Simulation summary

Cu2ZnGeTe4 [I-4], +1% biaxial strain in the (110) plane, other dimensions held / r²SCAN / mean nearest-neighbor separation 2.595 Å / shortest Zn nearest-neighbour distance 2.653 Å / longest Zn bond length in the first coordination shell 2.659 Å
CaTe [Pm-3m] / HSE / crystallographic density Dx 4.638 g/cm3 / mean nearest-neighbor separation 3.391 Å / a 3.916 Å / average of the 8 shortest interatomic distances from the Ca site 3.391 Å [experiment: CaTe (B1, Fm-3m): density 4.33 g/cm³]
Cs2RhClBr5 [I4mm] / HSE / heat of formation -1.2 eV/atom
beta1-Mg3Nd / GGA-PBEsol / minimum optical phonon frequency ω_min at the Γ point (imaginary modes negative) 164.1 cm-1
HfS2 [R-3m, no. 166], at 0.5 GPa / r2SCAN+D3(BJ) (remark: without LO-TO splitting) / ω_max(Γ) 342 cm-1 [experiment: HfS2 (P-3m1) at ambient pressure: highest zone-centre phonon 338 cm⁻¹ (Raman at room temperature)]
Hf2S [P63/mmc, no. 194] / PET-OMAD-S (machine-learned potential) / volume 19 Å³ per atom
Sn3BiSbSe6 [P312, no. 149] / DFT-LDA / volume 28 Å³ per atom
cristobalite-type PNO [I212121, no. 24], +2% biaxial strain in the (010) plane, other dimensions held / PET-MAD-S 1.6 (machine-learned potential) / minimum optical phonon frequency ω_min at the Γ point (imaginary modes negative) 207.1 cm-1